Computed values

| Crystal | Space group | Functional | Remark | Result | experiment |
|---|---|---|---|---|---|
| GaRh4Mn3 | I4/mmm, No. 139 | DFT (r2SCAN) | - | plasma energy 3.39 eV; RMS Fermi velocity 3.08 ×10⁵ m/s; ρ_0 × λ 14.7 ×10⁻¹⁶ Ω m²; minimum plasma frequency 3.21 eV; ħω_p (max) 3.48 eV; ρλ along the most favorable axis 13.9 ×10⁻¹⁶ Ω m² | - |
| Au2Li2RbSb2 | R-3m, No. 166 | r²SCAN+rVV10 | - | enthalpy of formation -0.56 eV atom⁻¹ | - |
| FeRuO4 | I41md | hybrid DFT (HSE06) | - | theoretical VBM–CBM gap 1.53 eV | - |
| Mo2PaCaO8 | I-4, No. 82 | r²SCAN+U | - | m_h (∥ ab) 3.2 m₀; effective mass of holes in the c direction 2.0 m₀ | - |
| SnIn2Pt3 | Cmcm, No. 63 | DFT (r2SCAN) | - | theoretical VBM–CBM gap 0.00 eV | - |
| In3Zr4Sc2 | C2/m, No. 12 | DFT (r2SCAN) | - | average Sc Bader charge 1.28 e; average Zr Bader charge 0.40 e; average In Bader charge -1.38 e | - |
| NiLaCa2 | Amm2, No. 38 | DFT (r2SCAN) | - | nearest-neighbour La–Ni distance 2.81 Å; nearest-neighbour Ca–Ni distance 3.03 Å | - |
| ZnPt2Sc2 | Immm, No. 71 | DFT (r2SCAN) | - | N(E_F) with SOC 0.71 per eV per atom; atomization energy per atom with SOC 5.04 eV atom⁻¹ | - |
| InPd4La2Ge3 | P-4m2, No. 115 | DFT (r2SCAN) | metallic, and in good metals electrons carry most of the heat | B/G ratio 3.37; v_l 4.26 km/s; transverse elastic wave velocity v_t 1.96 km/s; v_m 2.21 km/s; Debye temperature 242 K; κ_L,min 0.61 W/mK | - |
| KH2F4 | P-1, No. 2 | r²SCAN+rVV10 | - | per-atom electron population of the occupied K(3p) states 6.0; potassium 3p band centre (filled states only, valence band top at zero) -8.50 eV; per-atom electron population of the occupied H(1s) states 0.3; hydrogen 1s band centre (filled states only, valence band top at zero) -4.81 eV; per-atom electron population of the occupied F(2p) states 5.5; fluorine 2p band centre (filled states only, valence band top at zero) -1.34 eV | - |
| V2Rb3Cl2F5 | I4/mmm, No. 139 | hybrid DFT (HSE06) | - | largest absolute integrated magnetization in any V atomic sphere 2.26 μB | - |
| InYSe2 | R-3m, No. 166 | hybrid DFT (HSE06) | - | theoretical VBM–CBM gap 1.17 eV | - |
| rhombohedral europium oxyfluoride | - | DFT (r2SCAN) | - | B/G ratio 2.11; v_l 5.35 km/s; transverse elastic wave velocity v_t 2.88 km/s; v_m 3.22 km/s; Debye temperature 397 K; κ_L,min 1.1 W/mK | - |
| Sr3IO7 | Cm, No. 8 | DFT (r2SCAN) | - | separation of the two highest valence bands in the VBM spin channel 0.06 eV | - |
| SnAl4O7 | Pmn2_1, No. 31 | DFT (r2SCAN) | - | electron effective mass m* 0.66 m₀ | - |
| LaCrRuP2 | I-4m2 | DFT (r2SCAN) | - | Cr quadrupolar coupling constant C_Q (absolute value) 8.56 MHz; highest Cr NQR frequency 4.28 MHz; ruthenium electric field gradient (V_zz) 3.94 ×10²¹ V/m²; EFG asymmetry parameter η at the Ru site 0.00; Ru quadrupolar coupling constant C_Q (absolute value) 43.8 MHz; highest Ru NQR frequency 13.2 MHz | - |
| Ru2NdGe2 | I4/mmm, No. 139 | DFT (r2SCAN) | - | nearest-neighbour Ru–Ge distance 2.43 Å; nearest-neighbour Nd–Ru distance 3.29 Å | - |
| Ru5CoTa6 | C2/m, No. 12 | DFT (r2SCAN) | - | largest sphere-integrated spin magnetic moment 1.58 μB | - |
| BaInBO3F2 | P6_3/m, No. 176 | r²SCAN+SOC | - | r2SCAN gap with SOC 4.42 eV | - |
| ZnPt5Sc6 | Immm, No. 71 | DFT (r2SCAN) | - | Sc-3d N(E_F) per eV per Sc atom 0.58; Pt-5d N(E_F) per eV per Pt atom 0.23; Zn-3d N(E_F) per eV per Zn atom 0.014 | - |
| CeLiNaS3 | P2_1/m, No. 11 | r²SCAN+SOC | - | valence-band spin splitting 0.00 meV; VB spin-splitting coefficient α 0.00 eV Å; spin-splitting energy ΔE (CB) 0.00 meV; spin-splitting coefficient α_CB 0.00 eV Å | - |
| pyrite-type PdS2 | Pa-3 | DFT (r2SCAN) | - | volume per atom 17.4 Å³/atom | PdS2 (Pbca): volume 18.99 Å³/atom (diffraction) |
| Cu2Pt8Rh3 | P-1, No. 2 | DFT (r2SCAN) | - | DOS at E_F 1.40 per eV per atom | - |
| Y4GeTeS2 | P2/m | DFT (r2SCAN) | - | theoretical band gap with SOC 0.00 eV | - |
| ScNbMo14 | Cmmm | DFT (r2SCAN) | - | d_NN(Mo–Mo) 2.68 Å; nearest-neighbour Nb–Mo distance 2.75 Å; nearest-neighbour Sc–Mo distance 2.75 Å | - |
| FeLu2B6 | Pbam, No. 55 | DFT (r2SCAN) | - | reflectance (λ = 450 nm) 44 %; reflectance (λ = 550 nm) 45 %; reflectance (λ = 633 nm) 49 %; reflectance (λ = 650 nm) 49 % | - |
| RbCeBr5 | C2/c | r²SCAN+rVV10 | - | E_hull 52 meV per atom; cohesive energy (E_coh) 3.61 eV atom⁻¹; mass density 4.16 g/cm3 | - |
| titanium tritelluride | P2_1/m, No. 11 | r²SCAN+rVV10 | - | absorption cross section per particle volume (C_abs/V) for a small sphere immersed in water, 400 to 700 nm 10 μm²/μm³; absorption cross section per particle volume (C_abs/V) for a small sphere immersed in water, 700 to 1350 nm 4.9 μm²/μm³ | - |
| Ga4Mg | I4/mmm, No. 139 | DFT (r2SCAN) | - | enthalpy of formation 0.00 eV atom⁻¹ | - |
| ordered W0.8125Mo0.1875 | Amm2, No. 38 | DFT (r2SCAN) | - | C44 175 GPa; C55 144 GPa; C66 144 GPa | - |
| C18H17N3OS | P-1, No. 2 | r²SCAN+rVV10 | - | electron m* at 4° relative to [01−1] 1.4 m₀; electron m* at 11° relative to [1−1−1] 6.7 m₀; electron m* at 21° relative to [110] 26 m₀ | - |
| RuSb4 | C2/c, No. 15 | r²SCAN+rVV10 | - | real relative permittivity (n² − k²) at 633 nm 21; optical dielectric constant (imaginary part, 633 nm) 20 | - |